Calculated properties

compound; space group; system; method; remark; result; measured
Pb₂CdSe₂Te; #164; -; GGA-PBEsol; -; elastic Debye temperature 181.1 K; -
B₃NPAs (010) surface; #8; 7.4-Å-thick slab; HSE; -; electron affinity 4.02 eV; -
TaSi2; P3112; Mo substituting for Si, 1 in 18; r²SCAN; -; density of states within about 0.4 eV of the Fermi level 0.333 states/eV per atom; -
ThNF; #166; -; HSE; -; "theoretical widest gap near the Fermi level 3.272 eV; theoretical gap between filled and empty levels 3.272 eV"; band gap 3.0 eV (approximate experimental value)
Mg₂Sc₂Au₃Zn; #115; -; DFT-LDA; -; density of states within about 0.4 eV of the Fermi level 0.511 states/eV per atom; -
γ-Ge3N4; Fd-3m; Re substituting for Ge (6-fold site), 1 in 12; r²SCAN; -; "lattice constant a 8.270 Å; mean distance from the doped site to its 6 nearest neighbours 2.062 Å; change in volume per atom 2.013 %"; -
TiCr₂; #227; vanadium incorporated on the Cr sublattice, 1 of 16 replaced; HSE; -; substitution energy -1.03 eV; -
Sc₄Ru₃Pd; #123; Pt incorporated on the Pd sublattice (Pt_Pd), 1 of 4 replaced; SevenNet-0 (machine-learned potential); -; substitution energy -0.80 eV; -
Ni₄CuIn; #216; neutral In-on-Ni antisite (In_Ni), supercell of 24 atoms; r²SCAN; "not the ground state; doubtful"; density of states within about 0.4 eV of the Fermi level 0.905 states/eV per atom; -
Li2VF6; P42/mnm; -; r²SCAN; -; largest spin moment on one atom 0.836 μB; -
MgSeO₄; #82; Nb incorporated on the Se sublattice (Nb_Se), 1 of 8 replaced; GGA-PBEsol; -; substitution energy -3.88 eV; -
LaRhAsO; P4/nmm; neutral As vacancy, 32-atom cell; r²SCAN; -; density of states within about 0.4 eV of the Fermi level 0.345 states/eV per atom; -
Ag₂CdSiSe₂Te₂; #5; Zn incorporated on the Ag sublattice (Zn_Ag), with 25% zinc; DFT-LDA; -; theoretical gap between filled and empty levels 0.000 eV; -
TiRhCoZn (110) surface; #216; 6.2-Å-thick slab; r²SCAN; -; "mean distance to the nearest neighbour 2.455 Å; distance between the film's outermost nuclei 4.674 Å; shortest distance between two atoms 2.398 Å"; -
ordered MgIn₀.₅Ga₀.₅; #123; neutral In-on-Mg antisite (In_Mg), 32-atom supercell, elemental reference states; r²SCAN; -; formation energy 0.36 eV; -
MgPdCuO4; Imma; neutral Mg-on-Pd antisite, 28-atom cell; HISS; -; "net spin moment of the cell 6 μB; largest spin moment on one atom 0.931 μB"; -
LuBiO2; R-3m; -; HSEsol; -; theoretical band gap 0.00 eV; -
Zr₄InSiC₂; #187; -; r2SCAN+D3(BJ); -; density of states within about 0.2 eV of the Fermi level 0.357 states/eV per atom; -
MgAgCuIn; F-43m; Ga substituting for In, 1 in 8; HSE; -; density of states within about 0.4 eV of the Fermi level 0.179 states/eV per atom; -
NiSi (100) surface; #59; 8.8-Å-thick slab; r²SCAN; -; work function 4.85 eV; NiSi (Pnma): work function 4.84 eV (approximate value)
Ca₃N₂ (112̄0) surface; #164; 11.5-Å-thick slab; GGA-PBEsol; -; electron affinity 2.06 eV; -
NbMnAs (101̄0) surface; #189; 5.6-Å-thick slab; HSE; not the ground state; work function 3.92 eV; -
CaNi₃Cu₂; #191; Au incorporated on the Ni sublattice (Au_Ni), 1 of 18 replaced; DFT-LDA; -; density of states within about 0.4 eV of the Fermi level 0.934 states/eV per atom; -
Rb₈SiGeO₈; #1; -; r²SCAN; doubtful; hole mass (harmonic mean over directions) 6.351 m_e; -
SrRuIrGa₂ (100) surface; #119; 12.7-Å-thick slab; r²SCAN; -; "mean distance to the nearest neighbour 2.604 Å; distance between the film's outermost nuclei 11.29 Å; shortest distance between two atoms 2.421 Å"; -
Ba₂TiMnSe₆; #164; -; GGA-PBEsol; not the ground state; "elastic constant C44 -0.94 GPa; largest spin moment on one atom 2.685 μB"; -
Li₄Sr₄As₃P; #6; -; PET-OMAD-S (machine-learned potential); -; "shear modulus (Hill average) 28.26 GPa; Young's modulus (Hill average) 68.47 GPa; highest zone-centre vibration of the computed cell 360.6 cm⁻¹; energy of mixing from LiSrAs and LiSrP in the Pnma structure 1.541 meV/atom; Poisson's ratio (Hill average) 0.211; longitudinal speed of sound in a polycrystal 4.412 km/s"; -
PtZn₃; -; (100) slab, thickness ≈ 8 Å, Ni substituted for the outermost Pt; r²SCAN; doubtful; work function 4.43 eV; -
BaPo (110) surface; #225; 12.5-Å-thick slab; HSE; -; surface energy 0.50 J/m²; -
ordered Ga₀.₆Al₀.₄P (100) surface; #44; 3.9-Å-thick slab; HSE; -; theoretical band gap 2.84 eV; -
Au₂In; #139; -; r2SCAN+rVV10; -; density of states within about 0.4 eV of the Fermi level 0.308 states/eV per atom; -
double perovskite Sr₂AlTaO₆; #225; Pt incorporated on the Ta sublattice (Pt_Ta), 1 of 4 replaced; HSE; -; "net spin moment of the cell 1 μB; largest spin moment on one atom 0.445 μB"; -